Simulation summary

| crystal | symmetry | functional | volume [Å³/atom] | expt. |
|---|---|---|---|---|
| K2V4O11 | C2/m | r²SCAN+rVV10 | 13.0 | - |
| BaRh$_2$O$_4$ | R$\bar{3}$m | DFT (r2SCAN) | 14.4 | - |
| ZnFe$_3$O$_6$ | R3 | DFT (r2SCAN) | 9.9 | - |
| TeF$_4$ (tellurium(IV) fluoride) | I4$_1$/amd | r²SCAN+rVV10 | 13.1 | TeF4 (P212121): volume = 16.07 Å³/atom (diffraction) |
| CaAl$_2$Se$_4$ | Fd$\bar{3}$m | DFT (r2SCAN) | 24.6 | - |
| gamma-CuBr | F-43m | r²SCANh | 22.8 | volume = 23.03 Å³/atom (diffraction) |
| Pb$_2$GeCl$_6$ | P31m | r²SCAN+rVV10 | 25.1 | - |
| ZrSF | P4/nmm | DFT (PBE) | 14.6 | - |
| Cs$_2$CuSb | Cmcm | r²SCAN+rVV10 | 39.0 | - |
| MnPdAs | P$\bar{6}$2m | r²SCAN+rVV10 | 15.9 | - |
| Cs$_2$NaNbF$_6$ | Fm$\bar{3}$m | DFT (r2SCAN) | 17.5 | - |
| Mg$_3$Ni$_2$H$_{12}$ | P$\bar{4}$m2 | DFT (r2SCAN) | 7.4 | - |